{"formula": "PbGeO2", "sg": "Cm, #8", "case": "8 GPa", "xc": "PBE0@PBE", "computed VBM–CBM gap [eV]": 2.40}
{"formula": "KH2PO3Te", "sg": "Cm, #8", "xc": "HSE06@PBE", "computed VBM–CBM gap [eV]": 4.04}
{"formula": "SiO2", "sg": "I41/amd, #141", "xc": "GW (G0W0 from PBE)", "computed VBM–CBM gap [eV]": 9.01, "observed": "SiO2 (quartz, P3121): band gap = 9.0 eV (approximate)"}
{"formula": "CdF2 (cadmium fluoride)", "case": "two-dimensional (2D) nanosheet, +3.2% uniaxial strain along the shortest lattice vector", "xc": "HSEsol", "computed VBM–CBM gap [eV]": 5.76}
{"formula": "Ta-W-Mo compound TaWMo2", "sg": "P2/m, #10", "case": "(001) biaxial strain, ε = -2%", "xc": "RPBE", "computed VBM–CBM gap [eV]": 0.00}
{"formula": "Ti4AlC2Sb", "sg": "P-6m2", "xc": "PBEsol", "computed VBM–CBM gap [eV]": 0.00}
{"formula": "Y2ScInN4 (yttrium scandium indium nitride)", "sg": "R-3m, #166", "xc": "r2SCAN", "computed VBM–CBM gap [eV]": 1.21}
{"formula": "ZnS (zinc sulfide)", "sg": "P3m1, #156", "xc": "LDA", "computed VBM–CBM gap [eV]": 1.76, "observed": "ZnS (zinc blende, F-43m): band gap = 3.68 eV (direct, bulk)"}
{"formula": "CdCl2 (cadmium chloride)", "sg": "R-3m, #166", "xc": "HSE06@PBE", "computed VBM–CBM gap [eV]": 4.70, "observed": "band gap = 6.4 eV (single crystal, near-normal-incidence reflectance)"}
{"formula": "Si5Ge3", "sg": "P-43m, #215", "case": "-2.25% [110] uniaxial strain", "xc": "r2SCANh", "computed VBM–CBM gap [eV]": 0.89}
{"formula": "KLaTi2O6", "sg": "P4/mmm", "xc": "r2SCAN", "computed VBM–CBM gap [eV]": 2.30}
{"formula": "Cd2AsCl", "sg": "P3m1", "xc": "AM05", "computed VBM–CBM gap [eV]": 0.00}
{"formula": "TaNb2C3 (tantalum niobium carbide)", "sg": "P-3m1, #164", "case": "constrained to the TaNb2N3 lattice", "xc": "r2SCAN", "computed VBM–CBM gap [eV]": 0.00}
{"formula": "Nb2CSi", "sg": "R-3m", "case": "on the lattice of Mo2CSi", "xc": "LDA", "computed VBM–CBM gap [eV]": 0.00}
{"formula": "SnGe3Si8", "sg": "P3m1", "case": "+2.4% biaxial strain in the (0001) plane", "xc": "GFN1-xTB (tight binding)", "computed VBM–CBM gap [eV]": 0.00}
{"formula": "ZrGeSi4N8", "sg": "R3m, #160", "xc": "HSE06@PBE", "computed VBM–CBM gap [eV]": 2.63}
{"formula": "MgF2 (magnesium fluoride)", "sg": "Pa-3, #205", "case": "10 GPa", "xc": "PBEsol", "computed VBM–CBM gap [eV]": 7.43, "observed": "MgF2 (P42/mnm) at ambient pressure: band gap = 12.0 eV"}
{"formula": "In3TeSeS", "sg": "Cm, #8", "case": "(100) biaxial strain, ε = +1%", "xc": "HSE06", "remark": "doubtful: the step to a band edge, which was taken from another method's bands, may not hold here", "computed VBM–CBM gap [eV]": 0.99}
{"formula": "orthorhombic SiS2", "sg": "Ibam", "xc": "PBE+D3", "computed VBM–CBM gap [eV]": 2.51}
{"formula": "TiReS2Se2", "sg": "P-6m2, #187", "case": "(0001) biaxial strain, ε = -0.75%", "xc": "PBE+D3(BJ)", "computed VBM–CBM gap [eV]": 0.00}
{"formula": "hexagonal BN", "xc": "GW (G0W0 from PBE)", "computed VBM–CBM gap [eV]": 4.87, "observed": "band gap = 6.4 eV (hexagonal, approximate)"}
{"formula": "antiperovskite La3AlC", "xc": "r2SCAN", "computed VBM–CBM gap [eV]": 0.00}
{"formula": "Cd2SeSO8", "sg": "Pm, #6", "case": "(001) biaxial strain, ε = -1%", "xc": "HSE06@PBE", "computed VBM–CBM gap [eV]": 4.09}
{"formula": "MgZnO2 (magnesium zinc oxide)", "sg": "P-4m2, #115", "xc": "HSE06@PBE", "computed VBM–CBM gap [eV]": 3.59, "observed": "Mg0.5Zn0.5O (alloy): band gap = 4.5 eV (film, metastable solid solution)"}